Simulation summary

* HfIn3F7 (space group Cm): r2SCAN meta-GGA (remark: has imaginary modes; without LO-TO splitting) top optical phonon 583 cm⁻¹
* BiAgCs2Br6 double perovskite: r²SCAN+rVV10 (remark: has imaginary modes; without LO-TO splitting) top optical phonon 182 cm⁻¹ [experimental value: highest zone-centre phonon = 175 cm⁻¹ (single crystal, Raman spectroscopy at 532 nm)]
* MgEr2Se4 (space group Fd-3m): r²SCAN+rVV10 (remark: without LO-TO splitting) top optical phonon 263 cm⁻¹
* Fe(H2PO4)3 (space group R-3c): r²SCAN+U (remark: has imaginary modes; without LO-TO splitting) top optical phonon 3640 cm⁻¹
* SmMoO4Cl (space group C2/m): r2SCAN meta-GGA (remark: without LO-TO splitting) top optical phonon 965 cm⁻¹
* ZnGa2Te3S (space group P1): r²SCAN+rVV10 (remark: without LO-TO splitting) top optical phonon 317 cm⁻¹
* ScH6P3O12 (space group R3c): r2SCAN meta-GGA (remark: without LO-TO splitting) top optical phonon 3495 cm⁻¹
* Sn5CaTe6 (space group C2/m): r²SCAN+rVV10 (remark: without LO-TO splitting) top optical phonon 172 cm⁻¹